First-principles data

* Ru2Os3IrZn2 intermetallic (space group P-6m2, no. 187), non-spin-polarized: DFT-PBE cell volume per atom 14 Å³/atom
* Zr3N3SeCl (space group R-3m, no. 166): r²SCAN+rVV10 calculated electronic band gap 1.0 eV
* samarium magnesium palladium oxide Sm2MgPdO6 (space group P21/c, no. 14): DFT-PBE formation energy per atom -2.4 eV/atom
* antifluorite dipotassium hexachlororhenate: DFT-HSE06 calculated electronic band gap 2.9 eV
* titanium nickel phosphide TiNiP (space group P63/mmc, no. 194), non-spin-polarized: DFT-r2SCAN shear modulus μ 84 GPa, modulus of elasticity 219 GPa
* calcium chromium ruthenium oxide Ca2CrRuO6 (space group P21/c, no. 14), transition: Curie: r²SCAN linear response, Monte Carlo TC (linear response) 419 K
* dibismuth tetroxide (BiO2) (space group C2/c, no. 15): r²SCAN+D4 frequency of the most intense infrared-active mode 329 cm^-1, maximum IR mode intensity 669 km/mol per formula unit, total IR intensity per unit volume 69.63 km/mol per Å³, ω_max(Γ) without LO-TO splitting 661 cm^-1
* AgAsO3 (space group R-3, no. 148): DFT-r2SCAN cell volume per atom 12 Å³/atom; vs observed: AgAsO3 (Pca21): volume 13.57 Å³/atom (diffraction)
* diarsenic trioxide (As2O3) (space group P-1, no. 2): DFT (LDA) calculated smallest direct gap 3.32 eV; vs observed: As2O3 (monoclinic, P21/c): band gap 4.0 eV
* cobalt vanadium oxide CoV3O6 (space group R3, no. 146): r²SCAN+rVV10 largest site-resolved magnetic moment 2.44 μ_B, Js 0.24 T, spin polarization ratio at the Fermi energy (absolute value) 100 %, magnetic energy difference ΔE = E_other − EFM (lowest-energy other order) -93.6 meV per magnetic atom
* hexasodium disilicate (Na6Si2O7) (space group C2, no. 5): DFT-HSE06 calculated electronic band gap 4.6 eV
* bismuthyl fluoride (BiOF) (space group Cc, no. 9): DFT-HSE06 cell volume per atom 22 Å³/atom; vs observed: BiOF (P4/nmm): volume 14.57 Å³/atom (diffraction)
* actinium iron silicide AcFeSi (space group P4/nmm, no. 129): r²SCAN+rVV10 net spin moment 0.0 μB per atom
* ZrAuGa (space group F-43m): r²SCANh calculated electronic band gap 1.1 eV
* silver bismuth ditelluride (AgBiTe2) (space group Fd-3m, no. 227): r²SCAN+rVV10 cell volume per atom 29 Å³/atom; vs observed: AgBiTe2 (P-3m1): volume 29.89 Å³/atom (diffraction)
* Zr6AgAu (space group Pm-3), (111) surface: DFT-r2SCAN surface energy 1.8 J/m2
* palmierite-type Nb2Ba3O8: r²SCANh formation energy per atom -3.2 eV/atom
* hafnium platinum silicide HfPtSi (space group Pnma, no. 62): DFT-PBE net spin moment 0.0 μB per atom
* chromium molybdenum sulfide Cr3MoS6 (space group R-3, no. 148): DFT-r2SCAN crystal density 4.18 g/cc, energy above the convex hull of competing phases 52 meV/atom, cohesive energy 4.33 eV/atom
* NaMoO2 (space group R-3m): DFT-PBE formation energy per atom -1.6 eV/atom
* K5Th2F13 (space group Amm2), gap: HSE06, wavelength: 589, thickness: 500: DFT-r2SCAN calculated Kane energy EP of the lowest direct interband transition 0.19 eV
* Fe11Co3Ir2 intermetallic (space group P4/mmm, no. 123): DFT-r2SCAN formation energy per atom -0.2 eV/atom
* Ba3Ge2N2 (space group P21/m, no. 11): DFT-PBE cell volume per atom 26 Å³/atom; vs observed: volume 25.83 Å³/atom (diffraction)
* platinum rhodium oxide Pt2RhO6 (space group Pnnm, no. 58): DFT-r2SCAN crystal density 10.24 g/cc, energy above the convex hull of competing phases 12 meV/atom, cohesive energy 4.48 eV/atom, DOS(EF) 0.29 per eV per atom
* barium beryllium bismuth nitride Ba2BeBiN (space group Cmcm, no. 63): DFT-r2SCAN cell volume per atom 38 Å³/atom
* VNa2S2F (space group P-3m1, no. 164): a test of r²SCAN's magnetic order (no splitting calculated) mean AM spin splitting at the HSE06 level 0.000 eV
* Cs3PO3S (space group P21/m, no. 11): DFT-r2SCAN cell volume per atom 26 Å³/atom
* Cs2Li3Mn3O8 (space group F222): r²SCAN+U (remark: the magnetic order is undecided) largest site-resolved magnetic moment 3.02 μ_B, Js 0.07 T, magnetic energy difference ΔE = E_other − EFM (lowest-energy other order) -138 meV per magnetic atom
* ordered Zr0.5Ti0.5Se2 (space group P2/m, no. 10): r²SCAN+rVV10 crystal density 5.28 g/cc, energy above the convex hull of competing phases 20 meV/atom, cohesive energy 5.03 eV/atom
* La3B2N4 (space group Immm): DFT-r2SCAN crystal density 6.40 g/cc, energy above the convex hull of competing phases -18 meV/atom, cohesive energy 6.33 eV/atom, DOS(EF) 0.12 per eV per atom; vs observed: density 6.43 g/cm³ (orthorhombic, single crystal, calculated from X-ray cell, X-ray diffraction)
* calcium vanadium oxide CaV2O5 (space group Cmcm, no. 63): DFT-r2SCAN crystal density 3.21 g/cc, cohesive energy 6.05 eV/atom
* Fe23B3C3 (space group R3m, no. 160): DFT-r2SCAN cell volume per atom 10 Å³/atom